Calculated properties

Crystal	Space group	Case	Functional	Remark	Result	experiment
ordered Al0.75In0.25P	P-43m, no. 215	+0.5% (001) biaxial strain	DFT-PBEsol	-	mass density 3.062 g/cm3; avg. NN distance r_NN 2.399 Å; minimum distance from Al to its nearest neighbors 2.382 Å; longest center-to-vertex distance in the Al coordination polyhedron 2.382 Å; ε_⊥ (normal to the (001) plane) -0.529 %	-
IrPt3Si4	Pm, no. 6	-2% [001] uniaxial strain	DFT-PBEsol	-	a 5.485 Å; b lattice parameter 3.629 Å; c-axis lattice parameter 5.830 Å; mass density 12.73 g/cm3; avg. NN distance r_NN 2.404 Å; minimum distance from Ir to its nearest neighbors 2.391 Å	-
KCo2Al9	P6/mmm, no. 191	-	MACE-MPA-0 (machine-learned potential)	without LO-TO splitting	highest phonon wavenumber at q = 0 (without LO–TO splitting) 399 1/cm	-
high quartz (SiO2)	-	+4.5% [1-100] uniaxial strain	CHGNet 0.3.0 (machine-learned potential)	-	atomic volume 14.2 Å^3/atom	unstrained SiO2 (P6222): volume = 13.23 Å³/atom (diffraction)
Li2HgSiTe4	I-42m, no. 121	-	DFT-PBEsol	-	modulus of rigidity (Hill average) 10.02 GPa; VRH-averaged elastic modulus E 26.99 GPa; elastic stiffness constant C11 42.97 GPa; elastic stiffness constant C12 28.96 GPa; elastic stiffness constant C13 22.61 GPa	-
NiAgIn	P3m1	-	SevenNet-0 (machine-learned potential)	-	elastic stiffness constant C11 118.6 GPa; elastic stiffness constant C12 97.66 GPa; elastic stiffness constant C13 76.46 GPa; elastic stiffness constant C33 125.3 GPa; elastic stiffness constant C44 7.21 GPa	-
ScB2N3	Amm2	-	rev-vdW-DF2	-	m_e* 1.03 m_e	-
MnO2	P42nm, no. 102	-1.5% (001) biaxial strain	DFT-PBE	-	net magnetic moment μ 0.00 μ_B/atom	-